Formula; Symmetry; System; Method; Remark; Result; lab value
AgZn₂InO₄; No. 121; under uniaxial strain of -3% in the [110] direction; r²SCAN; without LO-TO splitting; ω_max(Γ) 580 1/cm; -
GaAl₂P₂As; No. 156; pressure: 0.5 GPa; GFN1-xTB (tight binding); -; V/N 21.7 Å^3/atom; -
ZrV₅; No. 65; -; GGA-PBEsol; -; V/N 14.4 Å^3/atom; -
RbScO2; P63/mmc; -2% uniaxial strain along [1-100]; r²SCAN; -; V/N 14.4 Å^3/atom; unstrained RbScO2 (P63/mmc): volume = 14.63 Å³/atom (diffraction)
GeSi₅; No. 119; pressure: 3 GPa; r²SCAN; -; "cell parameter a 3.835 Å; c-axis length 16.23 Å; volumetric mass density 2.964 g/cm³; average nearest-neighbor distance ⟨d_NN⟩ 2.341 Å; distance from silicon to the closest atom in its first coordination shell 2.334 Å; largest Si–ligand distance in the first coordination shell 2.366 Å"; -
B₅N₄P; No. 44; -; HISS+SOC; -; computed direct gap E_g,dir 1.931 eV; -
L12 NbRu3; Pm-3m; -1% uniaxial strain along [001]; SCAN+rVV10; -; "density of states within about 0.2 eV of the Fermi energy 0.989 states/eV per atom; average Fermi velocity 5.255 10⁵ m/s; strain energy 1.555 meV atom⁻¹; tension-positive uniaxial stress -3.387 GPa"; -
2H delafossite CuAlO₂; -; (101̄0) plane strained biaxially by +1.6%; optB88-vdW; -; V/N 10.4 Å^3/atom; unstrained CuAlO2 (P63/mmc): volume = 9.99 Å³/atom (diffraction)
B₇P₂N₃Sb₂; No. 160; -; r²SCAN; -; wavenumber of the lowest-lying optical phonon at the Brillouin zone centre (negative if imaginary) -44.16 1/cm; -
Be3Hg2ZnS6; P3m1; -; sX-LDA; -; computed band gap 0.98 eV; -
Co₂NiMgN; No. 123; -; r²SCAN; -; "density of states within about 0.2 eV of the Fermi energy 0.366 states/eV per atom; spin polarization near the Fermi level -70.46 %; maximum site-projected spin moment 1.473 μB"; -
V₂Ru; No. 12; -; LDA; -; computed band gap 0.00 eV; -
SrMg2Sb2; P-3m1; -; HSE; -; V/N 30.3 Å^3/atom; volume = 29.96 Å³/atom (diffraction)
MgZnSeTe; No. 9; -; DSH; -; computed band gap 3.26 eV; -
MgAg₆Al; No. 187; -; r²SCAN; -; V/N 17.0 Å^3/atom; -
RbI₂; No. 139; -; evGW0@PBEsol; -; computed band gap 3.97 eV; -
Mg3Cd2ZnSe6; P-4m2; -; PET-OMat-S (machine-learned potential); -; "second-order elastic constant C44 23.54 GPa; Poisson's ratio ν_H in the Hill approximation 0.334; polycrystalline P-wave velocity 4.043 km s⁻¹; S-wave velocity of the polycrystalline material 2.018 km s⁻¹; Debye temperature from elastic wave velocities 223.8 K"; -
chalcopyrite LiGaSe₂; -; -; r2SCAN+D4; -; "mean high-frequency relative permittivity 5.351; long-wavelength index of refraction (isotropic average) 2.313; extraordinary minus ordinary refractive index 0.082"; -
HfSn₃O₈; No. 115; under uniaxial strain of -1% in the [001] direction; HSE06+BSE; -; refractive index at λ = 589 nm from the Bethe–Salpeter equation 1.968; -
Sc₂InAlN₄; No. 65; (100) plane strained biaxially by -1%; r²SCAN; -; "largest Sc–ligand distance in the first coordination shell 2.217 Å; lattice strain perpendicular to the (100) planes 0.491 %"; -
HgMnSe₂; No. 160; -; GGA-PBEsol; not the ground state; "density of states within about 0.2 eV of the Fermi energy 0.076 states/eV per atom; spin polarization near the Fermi level 14.86 %; maximum site-projected spin moment 4.364 μB"; -
Cs₂AuPbF₆; No. 225; -; GGA-PBEsol; without LO-TO splitting; ω_max(Γ) 339 1/cm; -
RbBiTe2; R-3m; -; GGA-PBEsol; -; "hole eff. mass (directional harmonic avg.) 0.787 m0; G_VRH 15.20 GPa; Young's modulus E in the Hill approximation 38.60 GPa; second-order elastic constant C11 50.33 GPa; second-order elastic constant C12 13.84 GPa"; -
TiTe₂; No. 139; -; rVV10; -; "volumetric mass density 6.379 g/cm³; average nearest-neighbor distance ⟨d_NN⟩ 2.923 Å; cell parameter a 4.243 Å; c-axis length 17.53 Å; avg. NN distance at the Ti site (5 neighbors) 3.048 Å"; TiTe2 (P-3m1): density = 6.24 g/cm³